DFT results

Formula  Space group  System  Theory  Calculated band gap [eV]  experiment
TiMoN₂ (titanium molybdenum nitride)  P6̄m2, #187  -  LAK  0.00  -
Hf₄ZrC₂N₃  Imm2, #44  (001) biaxial strain, ε = -1%  PBE+SOC  0.00  -
NbBi  I41md  +0.8% biaxial strain in the (001) plane  DFT (PBE)  0.00  -
NiAlF₅ (nickel aluminum fluoride)  C2/m, #12  +1.6% equibiaxial strain in (001), other strain components zero  DFT (PBEsol)  0.89  -
ordered Sn₀.₁₂₅Si₀.₈₇₅C  P3m1, #156  +1.6% equibiaxial strain in (0001), other strain components zero  GLLB-SC  2.11  -
K4PbI6  Pbam  -  DFT (PBEsol)  3.04  -
SrPbTi₂O₆ (strontium lead titanium oxide)  P4mm, #99  -  HSE06 hybrid DFT  2.90  Pb0.5Sr0.5TiO3 (alloy): optical gap = 3.55 eV (film)
PI₃  R3̄, #148  under an applied pressure of 8 GPa  r2SCAN+D3(BJ)  1.50  -
ordered Zr₀.₅Ti₀.₅O₂  I4̄m2, #119  [001] axis strained uniaxially by -1.5%  HSEsol  3.52  unstrained Zr0.5Ti0.5O2 (alloy, Pbcn): band gap = 3.65 eV (diffuse reflectance at room temperature)
GaAl₂N₃ (gallium aluminum nitride)  P3m1, #156  [0001] axis strained uniaxially by +3%  DFT-LDA  2.73  GaAl2N3 (alloy, P63mc): band gap = 4.87 eV (film, optical transmittance and reflectance)
Na2YS2F  Cmmm  on the lattice of Na2YSe2F  HSE06@PBE  2.66  -
zinc-blende AlAs  F-43m  +1.5% biaxial strain in the (001) plane  PBEsol0  2.54  unstrained AlAs (F-43m): band gap = 2.16 eV
calcite-type ScBO₃  -  shear strain of +3.6% between the [0001] and [11̄00] directions  HSEsol  6.20  -
SnCO₄  C2, #5  under an applied pressure of 7.5 GPa  mBJ  2.83  -
MoSTe  P3m1, #156  +1.5% equibiaxial strain in (0001), other strain components zero  rev-vdW-DF2  0.00  -
AgTlI₂ (silver thallium iodide)  P4/mmm, #123  using the KTlI₂ cell parameters  HSE06@PBE  1.75  -